Pb2AlBiO6 (Fm-3m), at 12 GPa / HSE06@PBE / calculated band gap: 2.02 eV
h-YFO (P63/mmc), no spin / DFT-LDA / mean density of states in a window of roughly ±0.2 eV centred on E_F: 1.260 states/eV per atom
TiPdSi2 (P21/m), -1.6% biaxial strain in the (100) plane / revPBE / mean density of states in a window of roughly ±0.2 eV centred on E_F: 0.341 states/eV per atom
ScInAl2N4 (I-4), -2% biaxial strain in the (001) plane / DFT (PBEsol) / cell length a: 4.593 angstrom / c: 9.319 angstrom / mass density: 4.557 g cm⁻³ / average nearest-neighbor distance: 1.949 angstrom / shortest bond length from In to its first coordination sphere: 2.148 angstrom / longest In–neighbour distance in the first coordination sphere: 2.148 angstrom
rock-salt NbC (Fm-3m) / DFT (PBE) / volume: 11.4 Å³/atom; vs experiment: volume = 11.16 Å³/atom (diffraction)
LuPtGa2 (P4/mmm) / PET-OMat-S (machine-learned potential) / volume: 18.1 Å³/atom
Li2TaNbO6 (R3) / HSE06 hybrid DFT / calculated smallest direct gap: 4.979 eV
CsCl-type caesium auride, -2.4% uniaxial strain along [001] / PBE+D4 / strain energy per atom: 1.236 meV per atom / σ (uniaxial, tension positive): -0.411 GPa